{"compound": "Hf₃InN₄", "space_group": "Pm-3m", "method": "LDA", "heat of formation [eV per atom]": -1.7}
{"compound": "MgBeCd₄Se₂Te₄", "space_group": "C2", "system": "uniaxial [010] strain of +2%", "method": "LDA", "calculated minimum vertical band gap [eV]": 0.667}
{"compound": "antifluorite lithium telluride", "method": "WC", "calculated energy gap [eV]": 2.4}
{"compound": "WNbMo₆", "space_group": "Amm2", "method": "AM05", "DOS near E_F (about ±0.2 eV) [states/eV per atom]": 0.568}
{"compound": "ordered KInSi₀.₅Ge₁.₅O₆", "space_group": "P1", "method": "r2SCAN", "static k value": 8}
{"compound": "half-Heusler TaFeSb", "method": "LDA", "direction-averaged hole mass m_h (harmonic mean) [m0]": 0.936}
{"compound": "BaMgAu₂Al₂", "space_group": "P-3m1", "method": "r²SCAN-L", "mean atomic volume [Å³ per atom]": 23}
{"compound": "HfTa₃Si₂", "space_group": "Fmm2", "method": "r²SCAN+SOC", "mean atomic volume [Å³ per atom]": 17}
{"compound": "Nb₄C₃", "space_group": "C2/m", "method": "rVV10", "DOS near E_F (about ±0.2 eV) [states/eV per atom]": 0.412}
{"compound": "ordered ZrMoAl₀.₇₅Ga₀.₂₅", "space_group": "Amm2", "system": "(001)-plane biaxial strain: -1.2%", "method": "PBEsol", "DOS near E_F (about ±0.4 eV) [states/eV per atom]": 0.525, "mean in-plane normal stress in the tension-positive convention [GPa]": -3.613}
{"compound": "WRuAl2", "space_group": "Ama2", "system": "on the lattice of WRuIr2", "method": "PBEsol", "total EPC strength λ": 0.848, "electron mean free path at room temperature [nm]": 1.503}
{"compound": "CsScSeTe", "space_group": "R3m", "method": "r2SCAN", "mean atomic volume [Å³ per atom]": 33}
{"compound": "GdGa₃O₆", "space_group": "R3", "system": "uniaxial [0001] strain of -2.4%", "method": "PBEsol", "largest on-site spin moment [μB]": 6.830, "strain-induced change in total energy [meV/atom]": 3.837, "stress along the uniaxial loading direction (positive for tension) [GPa]": -4.758}
{"compound": "BaSr3Te4", "space_group": "P4/mmm", "method": "MACE-MPA-0 (machine-learned potential)", "remark": "without LO-TO splitting", "maximum zone-center phonon frequency (no LO-TO splitting) [cm^-1]": 126}
{"compound": "AgAlS₂ (silver aluminium sulfide)", "space_group": "R-3m", "method": "B1WC", "mean atomic volume [Å³ per atom]": 19, "measured": "AgAlS2 (P3m1): volume 18.14 Å³/atom (diffraction)"}
{"compound": "MnPt₂", "space_group": "Immm", "method": "HSE06", "remark": "not the ground state", "magnetic moment per atom [μB per atom]": 1.6}
{"compound": "PbO₂ (lead(IV) oxide)", "space_group": "I4₁/amd", "system": "(100)-plane biaxial strain: +1.5%", "method": "r2SCAN", "remark": "doubtful: the gap is so narrow that the bands may be crossed or inverted", "calculated energy gap [eV]": 0.0, "measured": "unstrained PbO2 (β, P42/mnm): optical gap 1.7 eV"}
{"compound": "Rb₂LiBi", "space_group": "Cmcm", "system": "(001)-plane biaxial strain: +2%", "method": "DSH", "calculated energy gap [eV]": 1.1}
{"compound": "CaAgP", "space_group": "F-43m", "method": "HSE06", "calculated energy gap [eV]": 0.7}
{"compound": "PbCd2SeS2", "space_group": "Cm", "method": "PBEsol", "direction-averaged hole mass m_h (harmonic mean) [m0]": 1.172, "frequency of the highest optical mode at Γ in the computed cell [cm^-1]": 285.1}
{"compound": "MgZnO2", "space_group": "Pmmn", "method": "HSE06+BSE", "refractive index at λ = 589 nm from the Bethe–Salpeter equation": 1.980}
{"compound": "MgHgTe2", "space_group": "P-4m2", "system": "+1% biaxial strain in the (001) plane, other dimensions held", "method": "r2SCAN", "lowest zone-centre optic mode frequency (negative when imaginary) [cm^-1]": 33.00}
{"compound": "PbGe₄C", "space_group": "P3m1", "system": "in the SnGe₄C lattice", "method": "GAM", "DOS near E_F (about ±0.2 eV) [states/eV per atom]": 0.202}
{"compound": "PbHgS₂", "space_group": "P3m1", "system": "in the CdHgS₂ lattice", "method": "r2SCAN", "mean nearest-neighbour (NN) spacing [Å]": 2.538, "⟨d⟩ from the Pb site to its 4 NNs [Å]": 2.691}